Calculated properties

Compound & Symmetry & Functional & Strongest Raman line [cm-1] & Strongest Raman line percent of area & Strongest Raman line efficiency [×10⁻⁹ per cm per sr] & Total Raman efficiency [×10⁻⁹ per cm per sr] & Mean electronic permittivity & experimental value \\
\hline
SmZrF$_7$ & P2$_1$ & r²SCAN & 633 & 27 & 14 & 54 & 2.22 & - \\
Sr$_5$Ga$_6$O$_{14}$ & P2$_1$/c & r²SCAN & 684 & 14 & 27 & 190 & 3.26 & - \\
Sr$_2$ZnSnS$_5$ & Cmc2$_1$ & r²SCAN & 281 & 23 & 1500 & 6600 & 5.88 & - \\
NaSr$_3$Be$_3$(BO$_3$)$_3$F$_4$ & R3m & r²SCAN & 996 & 18 & 6.8 & 38 & 2.49 & - \\
Ag$_2$CdSiSe$_3$S & Cm & r2SCAN+rVV10 and r2SCAN & 266 & 33 & 1900 & 5800 & 6.84 & - \\
GeO$_2$ & Cc & r²SCAN & 388 & 67 & 210 & 320 & 2.61 & GeO2 (P42/mnm): electronic permittivity = 4.1 (in the basal plane) \\
InTeI & P2$_1$/c & r2SCAN+rVV10 and r2SCAN & 118 & 63 & 7000 & 11000 & 6.27 & - \\
BSeF & R3m & r2SCAN+rVV10 and r2SCAN & 413 & 49 & 390 & 800 & 4.46 & - \\
fresnoite-type Ba$_2$TiGe$_2$O$_8$ & P4bm & r²SCAN & 225 & 20 & 83 & 420 & 3.28 & - \\
ordered Hf$_{0.5}$Zr$_{0.5}$O$_2$ & P-1 & r²SCAN & 480 & 18 & 120 & 670 & 4.70 & - \\
rhombohedral perovskite BiAlO$_3$ & - & r²SCAN & 127 & 38 & 940 & 2500 & 5.43 & - \\
BaCa$_2$In$_6$O$_{12}$ & P-6 & r²SCAN & 531 & 22 & 45 & 210 & 4.23 & - \\
GeO & Pca2$_1$ & r2SCAN+rVV10 and r2SCAN & 276 & 61 & 1200 & 1900 & 5.13 & - \\
witherite (BaCO$_3$) & Pnma & r²SCAN & 136 & 29 & 73 & 250 & 2.69 & - \\
CuAu-ordered In$_{0.5}$Al$_{0.5}$As & - & r2SCAN+rVV10 and r2SCAN & 75 & 37 & 1700 & 4700 & 9.79 & - \\
PtP$_2$S$_6$ & C2 & r2SCAN+rVV10 and r2SCAN & 313 & 27 & 9000 & 33000 & 8.42 & - \\